DFT results

Pd (space group No. 225) was studied in r2SCAN, where its C44 equals 63.12 GPa, its Poisson's ratio (Hill) equals 0.397, its longitudinal wave speed c_L in a polycrystal equals 4.519 km/s, its aggregate shear-wave velocity V_S equals 1.869 km/s and its θ_D^el equals 255.4 K. In the lab, it shows a C44 of 72 GPa (single crystal), a Poisson's ratio of 0.372, a longitudinal speed of sound of 4.64 km/s (cubic, 0 K), a transverse speed of sound of 1900 m/s, or 1.9 km/s (fcc) and a Debye temperature of 271 K (calorimetric, low-temperature limit). MgZnNF (space group No. 156) was studied in PBE, where its C44 equals 39.79 GPa, its Poisson's ratio (Hill) equals 0.338, its longitudinal wave speed c_L in a polycrystal equals 5.830 km/s, its aggregate shear-wave velocity V_S equals 2.884 km/s and its θ_D^el equals 396.9 K. Zn2TiSiO6 (space group No. 123) was studied in rigid-ion Morse (force field), where its C44 equals 132.9 GPa. Within PET-OMat-S+D3(BJ) (machine-learned potential), SnPt2S3Se3 (space group No. 156) (remark: doubtful: it relaxed to a cell whose proportions differ from the given one's by over 8%) is found to have a C44 of 27.56 GPa and a Poisson's ratio (Hill) of 0.240. Within EAM (force field), Fe5Co2PtNi2 (space group No. 123) (remark: doubtful: it relaxed to a cell whose proportions differ from the given one's by over 8%) is found to have a C44 of 116.5 GPa and a Poisson's ratio (Hill) of 0.338. YSc2N3 (space group No. 164) was studied in PBE (remark: doubtful), where its C44 equals 134.9 GPa, its Poisson's ratio (Hill) equals 0.199, its longitudinal wave speed c_L in a polycrystal equals 8.659 km/s, its aggregate shear-wave velocity V_S equals 5.309 km/s and its θ_D^el equals 750.8 K. Within PBE, β′-AgZn (space group Pm-3m) is found to have a C44 of 56.03 GPa and a Poisson's ratio (Hill) of 0.395. Experimentally, AgZn (Pm-3m) has a C44 of 54.8 GPa (ultrasonic pulse-echo data of Matsuo 1980). B2 RuTi (space group No. 221) was studied in LDA, where its C44 equals 94.69 GPa, its Poisson's ratio (Hill) equals 0.294, its longitudinal wave speed c_L in a polycrystal equals 6.745 km/s, its aggregate shear-wave velocity V_S equals 3.645 km/s and its θ_D^el equals 504.8 K. Al4NP3 (space group No. 160) was studied in GFN1-xTB (tight binding), where its C44 equals 30.37 GPa. Pb2Si4CGe5 (space group No. 156) was studied in PET-OMat-S (machine-learned potential), where its C44 equals 6.91 GPa. Within PET-OMAD-S (machine-learned potential), ZrSn3Te8 (space group No. 166) is found to have a C44 of 10.84 GPa. Within PBEsol, InGaPSb (space group No. 160) is found to have a C44 of 26.71 GPa, a Poisson's ratio (Hill) of 0.273, a Vickers hardness H_V from an empirical formula of 4.715 GPa, a longitudinal wave speed c_L in a polycrystal of 4.380 km/s, an aggregate shear-wave velocity V_S of 2.450 km/s and a θ_D^el of 270.9 K.